Calculated properties

1. V<sub>3</sub>WSi<sub>2</sub> in Fmm2: HSE12s calculated band gap 0.0 eV
2. Li<sub>2</sub>Cd<sub>2</sub>PSb in R3m: AM05 formation energy -0.3 eV/atom
3. Co4Ga3Ge in P4/mmm, +1% uniaxial strain along [110]: r²SCAN (remark: without LO-TO splitting) highest zone-center phonon frequency 250 cm-1
4. CsRbK<sub>2</sub>OI<sub>2</sub> in I4mm: LDA hole mass (harmonic mean over directions) 1.514 m_e, shear modulus (Hill average) 6.17 GPa, Young's modulus (Hill average) 16.61 GPa, elastic constant C11 36.45 GPa, elastic constant C12 14.61 GPa
5. InGaPAs in R3m, -4.5% biaxial strain in the (0001) plane: LDA lowest optical phonon at the zone centre (negative if imaginary) 37.81 cm⁻¹
6. CaTl<sub>2</sub>I<sub>4</sub> in C2/m: MACE-MPA-0 (machine-learned potential) (remark: doubtful: it relaxed to a cell whose proportions differ from the given one's by over 8%; without LO-TO splitting) highest zone-center phonon frequency 156 cm-1
7. rock-salt InSe in Fm-3m, +2.25% biaxial strain in the (001) plane: optB88-vdW (remark: doubtful: the k-mesh, or the interpolation on it, may be too coarse; without LO-TO splitting) highest zone-center phonon frequency 122 cm-1; vs experimental value: unstrained InSe (γ (3R), R3m): highest zone-centre phonon = 225 cm⁻¹ (single crystal, A1 nonpolar mode, Raman scattering)
8. HfTiAgCu in P4mm: PBEsol bulk modulus 137 GPa
9. selenium oxydifluoride (SeOF<sub>2</sub>) in P2<sub>1</sub>/m, at a pressure of 1 GPa: rVV10 volume 15 Å³/atom; vs experimental value: SeOF2 (Pca21) at ambient pressure: volume = 16.44 Å³/atom (diffraction)
10. AgInSn<sub>2</sub> in P4/mmm: HISS lowest optical phonon at the zone centre (negative if imaginary) 26.60 cm⁻¹
11. tetragonal STO, +1% strain applied along the [100] axis: rigid-ion Morse (force field) volume 12 Å³/atom; vs experimental value: unstrained SrTiO3 (I4/mcm): volume = 11.84 Å³/atom (diffraction)
12. MgTl<sub>2</sub>Se<sub>4</sub> in P-42m: PET-OMAD-S (machine-learned potential) volume 29 Å³/atom
13. CsF3 in R-3m: PET-MAD-S 1.6 (machine-learned potential) formation energy -1.6 eV/atom
14. LaMgAg<sub>2</sub>In<sub>2</sub> in P-3m1: optB86b-vdW volume 23 Å³/atom
15. TaPt2S5Te in Cm: r2SCAN+D3(BJ) density 7.689 g/cm³, mean distance to the nearest neighbour 2.409 Å, lattice constant b 3.508 Å, lattice constant c 8.293 Å, β of the conventional cell 105.3 °, mean distance from S to its 3 nearest neighbours 2.451 Å
16. MgHgTe2 in P-4m2: PET-OMAD-S (machine-learned potential) mean lattice thermal conductivity at 300 K 0.770 W/(m K), lattice thermal conductivity across the c axis at 300 K 0.863 W/(m K), lattice thermal conductivity along the c axis at 300 K 0.584 W/(m K), mean lattice thermal conductivity at 300 K with a single isotope of each element 0.775 W/(m K)